At the SevenNet-l3i5 (machine-learned potential) level, tetragonal scheelite lutetium niobate ((001) in-plane biaxial strain of +0.8%) shows a volume per atom of 12.3 Å^3/atom.

At the PBEsol level, Mn3IrRhSe8 [Cm, no. 8] (at 4 GPa) (remark: not the ground state) shows a volume per atom of 17.4 Å^3/atom.

At the PBEsol level, double perovskite strontium yttrium tantalate (at 8 GPa) shows a volume per atom of 13.3 Å^3/atom. When Sr2YTaO6 (P21/c) at ambient pressure is measured, the volume is 14.04 Å³/atom (293 K, diffraction).

According to PBEsol, In2Se [Fmm2] (at 6 GPa) has a volume per atom of 21.8 Å^3/atom.

According to PET-OMat-S (machine-learned potential), Cs2Ag2HfSe4 [C222, no. 21] has a volume per atom of 33.3 Å^3/atom.

At the PBEsol level, MnPd2Al4 [R-3m, no. 166] (antiferromagnetic order between adjacent (0001) planes) shows a volume per atom of 14.8 Å^3/atom.

According to PBEsol, Rb2PbSe2O8 [R-3m, no. 166] has a volume per atom of 16.2 Å^3/atom.

At the PBEsol level, Cs2Li4WO6 [P-3m1, no. 164] shows a volume per atom of 13.0 Å^3/atom.

At the r2SCAN level, Mn2NiZnC [P4/mmm, no. 123] (parallel magnetic moments) (remark: doubtful) shows a volume per atom of 11.9 Å^3/atom.

At the PBEsol level, Zr4Au4AlGa3 [P-43m] (+3% uniaxial strain along [001]) shows a volume per atom of 20.3 Å^3/atom.

At the r2SCAN level, Gd2Zn2Cu [C2/m] (remark: doubtful: it relaxed to a cell whose proportions differ from the given one's by over 8%) shows a volume per atom of 21.1 Å^3/atom.

At the r2SCAN level, lithium thioantimonite [R-3, no. 148] ((0001) in-plane biaxial strain of +1%) shows a volume per atom of 21.2 Å^3/atom.

At the PBEsol level, ordered Cd0.4Zn0.6Se [I-4m2, no. 119] shows a volume per atom of 24.5 Å^3/atom.

According to SevenNet-0 (machine-learned potential), LaHfSbO6 [P312, no. 149] ((11-20) in-plane biaxial strain of +1%) has a volume per atom of 14.8 Å^3/atom.

At the PBEsol level, rubidium monoxide [I41/amd, no. 141] shows a volume per atom of 27.6 Å^3/atom. Measurements on Rb2O (Fm-3m) find a volume of 25.52 Å³/atom (diffraction).

At the rigid-ion Morse (force field) level, Zn2SnGeO6 [R3, no. 146] shows a volume per atom of 10.2 Å^3/atom.

According to HISS, BaPbO2 [P4/mmm, no. 123] has a volume per atom of 19.2 Å^3/atom.

At the SevenNet-0 (machine-learned potential) level, nickel digermanide [I4/mmm, no. 139] shows a volume per atom of 15.4 Å^3/atom.

According to PET-OMAD-S (machine-learned potential), Pd5AuAgIn5 [Cm, no. 8] ((100) in-plane biaxial strain of +1%) has a volume per atom of 20.2 Å^3/atom.

At the rVV10 level, C3H5Cl5NNb [Pna21, no. 33] shows a volume per atom of 16.9 Å^3/atom. Experiment gives it a volume of 18.20 Å³/atom (293 K, diffraction).

At the r2SCAN level, C14H18Br2At2N2 [P-1, no. 2] shows a volume per atom of 13.3 Å^3/atom.

According to PET-OMat-S (machine-learned potential), Mo3TaC2N2 [R-3m, no. 166] has a volume per atom of 10.5 Å^3/atom.

According to Stillinger-Weber (force field), cadmium selenide [P42/mnm, no. 136] ((100) in-plane biaxial strain of +3%) has a volume per atom of 31.0 Å^3/atom. Experiment gives unstrained CdSe (P63mc) a volume of 28.05 Å³/atom (diffraction).

At the PBEsol level, rubidium cobalt fluoride [P4/mmm, no. 123] shows a volume per atom of 13.5 Å^3/atom.